{"formula": "CH₃Br", "sg": "P2₁/c, No. 14", "case": "with the lattice vectors of CH₃Cl", "xc": "HSE06+BSE", "binding energy of the lowest Q = 0 exciton [eV]": 1.854, "lowest bright exciton energy [eV]": 4.105, "real part of the complex refractive index at 589 nm with excitonic effects": 1.853}
{"formula": "UNi5", "sg": "F-43m", "case": "+3% biaxial strain in the (111) plane", "xc": "PBEsol", "mean atomic volume [Å^3/atom]": 12.8}
{"formula": "Nb-Co-Rh compound Nb₆CoRh", "sg": "Pm-3, No. 200", "xc": "LDA", "remark": "doubtful: it includes the strain energy of another functional's geometry", "E_form [eV/atom]": -0.14}
{"formula": "VS (vanadium sulfide)", "sg": "F-43m, No. 216", "xc": "r2SCAN", "mean atomic volume [Å^3/atom]": 19.5, "experimental value": "VS (P63/mmc): volume = 14.21 Å³/atom (diffraction)"}
{"formula": "ordered Ga₀.₅Al₀.₅N", "sg": "Cm, No. 8", "case": "-2.4% equibiaxial strain in (001), other strain components zero", "xc": "WC", "calculated bandgap [eV]": 3.29}
{"formula": "3C-AlN", "case": "at 9 GPa", "xc": "SCAN+rVV10", "mean atomic volume [Å^3/atom]": 10.0, "experimental value": "AlN (P63mc) at ambient pressure: volume = 10.43 Å³/atom (diffraction)"}
{"formula": "Hf-Mn-Au compound HfMnAu₆", "sg": "C2/m, No. 12", "case": "uniaxial strain ∥ [010]: +3.6%", "xc": "PET-OMat-S (machine-learned potential)", "mean atomic volume [Å^3/atom]": 17.9}
{"formula": "RbZn2Br5", "sg": "C2", "xc": "PET-MAD-S 1.6 (machine-learned potential)", "E_form [eV/atom]": -1.42}
{"formula": "Cr-Ru-Pd compound CrRuPd₆", "sg": "P4/mmm, No. 123", "xc": "HSE03", "remark": "doubtful", "mean atomic volume [Å^3/atom]": 15.0}
{"formula": "Co3Au3In2", "sg": "Pm", "xc": "PBEsol", "magnetization M [μB per atom]": 0.00}
{"formula": "Ca₂MnSbO₆", "sg": "C2/m, No. 12", "xc": "r2SCAN", "remark": "not the ground state", "hole conductivity effective mass (directional harmonic mean) [m_e]": 1.419, "largest atomic spin magnetic moment [μ_B]": 3.434}
{"formula": "Zr-Pt-Ag compound ZrPt₅Ag₂", "sg": "I4/mmm, No. 139", "xc": "LDA", "calculated bandgap [eV]": 0.00}
{"formula": "ZnTe (zinc telluride)", "sg": "F-43m, No. 216", "xc": "PBEsol", "hole conductivity effective mass (directional harmonic mean) [m_e]": 0.184, "experimental value": "hole mass = 0.6 m_e (300 K)"}
{"formula": "ordered Mo₀.₅W₀.₅N₂", "sg": "P-6m2, No. 187", "case": "+2% (11-20) biaxial strain", "xc": "HSE06", "calculated bandgap [eV]": 1.40}
{"formula": "KGaSe₂ (potassium gallium selenide)", "sg": "I-42d, No. 122", "xc": "PBEsol", "calculated lowest direct band-gap energy E_dir [eV]": 1.728}
{"formula": "KIn₂TiCl₆ (potassium indium titanium chloride)", "sg": "R3, No. 146", "case": "-3% [1-100] uniaxial strain, lateral dimensions fixed", "xc": "r2SCAN", "magnetization M [μB per atom]": 0.10}
{"formula": "Sr-Ir compound Sr₃Ir", "sg": "P6₃22, No. 182", "xc": "optB88-vdW", "density of states N(E) averaged over approximately EF ± 0.2 eV [states/eV per atom]": 0.566}
{"formula": "LaKSeTe", "sg": "R3m", "xc": "HSE06", "ρ_calc [g cm⁻³]": 4.468, "average nearest-neighbor distance ⟨dNN⟩ [Å]": 3.189, "cell length a [Å]": 4.557, "unit cell dimension c [Å]": 23.84, "mean bond length between the K site and its 6 nearest neighbours [Å]": 3.477}
{"formula": "SiP₄Se₇", "sg": "P-3m1, No. 164", "xc": "r2SCAN+rVV10", "elastic constant C44 [GPa]": 17.76, "νH": 0.260}
{"formula": "ordered Hf₀.₅Zr₀.₅Ga", "sg": "C2, No. 5", "case": "-1.5% (100) biaxial strain", "xc": "SevenNet-0 (machine-learned potential)", "energy relative to the unstrained structure [meV/atom]": 4.120, "⟨σ∥⟩ (tension positive) [GPa]": -2.377}
{"formula": "ordered InAs₀.₅P₀.₅", "sg": "P4/nmm, No. 129", "xc": "PBEsol", "mean atomic volume [Å^3/atom]": 21.4}
{"formula": "Bi2S2Te", "sg": "R3m", "xc": "DD-r2SCANH", "calculated bandgap [eV]": 0.92}
{"formula": "VMo₂Si₃C₆", "sg": "P3m1, No. 156", "case": "uniaxial strain ∥ [1-100]: +2%", "xc": "PBEsol", "mean atomic volume [Å^3/atom]": 11.3}
{"formula": "Co-Ga-Al compound CoGaAl₂", "sg": "Cmcm, No. 63", "case": "-3% (010) biaxial strain", "xc": "HSE06", "calculated bandgap [eV]": 0.00}
{"formula": "RbLi₂BrCl₂", "sg": "Immm, No. 71", "xc": "PBEsol", "remark": "without LO-TO splitting", "ω_max(Γ) [cm-1]": 333}
{"formula": "C₅H₄N₂O₃S₂", "sg": "P-1, No. 2", "xc": "rVV10", "remark": "without LO-TO splitting", "ω_max(Γ) [cm-1]": 3423}
{"formula": "C₁₂H₉NOS₂", "sg": "P2₁/c, No. 14", "case": "at 1 GPa", "xc": "HSE06+D3(BJ)", "conduction-band effective mass [m_e]": 3.45}
{"formula": "Pb₄HgSe₅ (lead mercury selenide)", "sg": "R-3m, No. 166", "xc": "WC", "remark": "doubtful: it includes the strain energy of another functional's geometry", "E_form [eV/atom]": -0.54}
{"formula": "HfGeTe₄", "sg": "Cmc2₁, No. 36", "case": "at 1.5 GPa", "xc": "r2SCAN+rVV10", "calculated bandgap [eV]": 0.39, "experimental value": "HfGeTe4 (Cmc21) at ambient pressure: optical gap = 0.6 eV (assuming an indirect gap, at room temperature, from a Tauc plot of absorption)"}
{"formula": "MnPt₂Se₆ (manganese platinum selenide)", "sg": "C2/m, No. 12", "case": "ferromagnetic", "xc": "rev-vdW-DF2", "magnetization M [μB per atom]": 0.34}
{"formula": "Sr₄Sb₂O", "sg": "I4mm, No. 107", "xc": "PBEsol", "elastic constant C13 [GPa]": 26.25, "elastic constant C33 [GPa]": 55.27, "elastic constant C44 [GPa]": 24.69, "νH": 0.236, "longitudinal wave velocity of the polycrystalline aggregate [km/s]": 4.022, "S-wave velocity of the polycrystalline material [km/s]": 2.364}
{"formula": "HHgOF", "sg": "Pmn21", "case": "on the lattice of HCdOF", "xc": "SCAN0", "calculated bandgap [eV]": 2.60}